Q: What does r²SCAN give for CoPtNi₃Al₃ (P4mm)?
A: The volume is 11.9 A^3/atom.

As measured, NaTiS2 (R-3m) has a volume of 17.87 Å³/atom (diffraction).
Q: What does r²SCAN give for O3-NaTiS2 (R-3m)?
A: The volume is 18.0 A^3/atom.

Q: What does r²SCAN give for Mn₂FePt₄Ni₄ (Immm)?
A: The volume is 13.2 A^3/atom.

Task: estimate the MACE-MPA-0 (machine-learned potential) result for NaLi₂Ba₃SbBi₂ (Amm2).
Answer: volume 34.7 A^3/atom

Task: estimate the MACE-MPA-0 (machine-learned potential) result for LaSnO₂Br (Fmm2).
Answer: volume 20.5 A^3/atom

Q: What does Stillinger-Weber (force field) give for ZnHg₃S₂TeSe (Imm2)?
A: The volume is 26.4 A^3/atom.

Task: estimate the r²SCAN result for Hf4Pd2Ag5Au (I4mm).
Answer: volume 17.9 A^3/atom

When AgCuO2 (P21/c) is measured, the volume is 11.88 Å³/atom (diffraction).
Task: estimate the r²SCAN result for AgCuO₂ (P2₁/c).
Answer: volume 11.6 A^3/atom

Q: What does GGA-PBEsol give for HoFe3B2 (P6/mmm)?
A: The volume is 10.7 A^3/atom.

Task: estimate the MACE-MPA-0 (machine-learned potential) result for orthorhombic LaYO3 (Pnma).
Answer: volume 15.5 A^3/atom

Task: estimate the PET-OMat-S (machine-learned potential) result for Ir₂Rh₇ (P3̄1m).
Answer: volume 14.1 A^3/atom

Q: What does SevenNet-l3i5 (machine-learned potential) give for La₃Ag₂NiGa₃ (P6̄2m)?
A: The volume is 23.3 A^3/atom.

Task: estimate the GGA-PBEsol result for RuPd3SiGe3 (Pm).
Answer: volume 15.1 A^3/atom

Q: What does r2SCAN+rVV10+SOC give for Pd₂AgCu₃ (P4/mmm)?
A: The volume is 13.4 A^3/atom.

Q: What does GGA-PBEsol give for Mn₂Rh₃Ge (P3̄m1)?
A: The volume is 13.5 A^3/atom.

Q: What does HSE give for ZnAlGaSiAs₄ (I4̄)?
A: The volume is 22.3 A^3/atom.

Task: estimate the GGA-PBEsol result for Y₆RhZn₅ (Cmmm).
Answer: volume 21.3 A^3/atom

Task: estimate the MACE-MPA-0 (machine-learned potential) result for Lu₅ScZn₅Si (Cmm2).
Answer: volume 20.5 A^3/atom

Task: estimate the GGA-PBEsol result for Hg₆TeSSe₄ (Cm).
Answer: volume 29.3 A^3/atom

Measurements on MgCuSb (F-43m) find a volume of 19.55 Å³/atom (diffraction).
Q: What does r²SCAN give for MgCuSb (P63mc)?
A: The volume is 19.5 A^3/atom.

Q: What does r²SCAN give for Ca2MgNi2O6 (Amm2)?
A: The volume is 11.2 A^3/atom.

Task: estimate the LDA+U result for Cu2InGaSe4 (I-4).
Answer: volume 22.9 A^3/atom

Q: What does EAM (force field) give for Fe2Co4NiPd3 (P1)?
A: The volume is 12.5 A^3/atom.

Task: estimate the r²SCAN result for InAu₃Sn (Pmmn).
Answer: volume 21.4 A^3/atom